DFT results

BaSr2HfSn2O9 (space group P3m1) | r2SCAN meta-GGA (remark: doubtful) | hole conductivity effective mass (directional harmonic mean) 1.171 m_e
AuBa2CoN (space group P4/mmm, tetragonal), external pressure of 3 GPa | rev-vdW-DF2 | density of states N(E) averaged over approximately EF ± 0.2 eV 0.457 states/eV per atom
Sr3SiO5 (strontium oxyorthosilicate) (space group P-43m, cubic) | HSE06 hybrid DFT | average volume per atom 15.8 A^3/atom [experiment: Sr3SiO5 (P4/ncc): volume 14.45 Å³/atom (diffraction)]
Cs2Se (dicesium selenide) (space group Fm-3m, cubic) | GAM | average volume per atom 54.3 A^3/atom
AgAuTi6 (space group Pm-3, cubic) | HISS | bulk modulus B 148 GPa
Mn3Sn (space group Pm-3m) | DFT (PBEsol) (remark: not the ground state) | net spin moment 1.48 μB/atom
Al2CuNb (space group P4/mmm, tetragonal) | r2SCAN meta-GGA | heat of formation -0.39 eV per atom
Ag4CaZn2 (space group I4/mmm, tetragonal) | DFT (PBEsol) | single-crystal elastic constant C33 159.8 GPa | single-crystal elastic constant C44 14.27 GPa | ν (Hill average) 0.400 | speed of sound (longitudinal, polycrystalline) 3.707 km/s | transverse elastic wave velocity in the polycrystal 1.516 km/s | ΘD (elastic) 195.5 K
Ga3GdO6 (space group C2/m, monoclinic) | r2SCAN meta-GGA (remark: doubtful: the cell and its end members may not have kept one structure) | mixing energy relative to Ga2O3 and Gd2O3 in the C2/m structure 83.87 meV/atom
CsKLi2Te4Zr (space group P2, monoclinic), in the CsKLi2ZrSe4 lattice | DD-RSH-CAM | theoretical energy band gap 2.36 eV
Nb4Co3Ir (space group I4/mmm), -4.5% uniaxial strain along [110] | DFT (PBEsol) | average volume per atom 14.1 A^3/atom
CdCl2I4IrRb (space group C2, monoclinic) | r2SCAN meta-GGA (remark: doubtful) | hole conductivity effective mass (directional harmonic mean) 1.759 m_e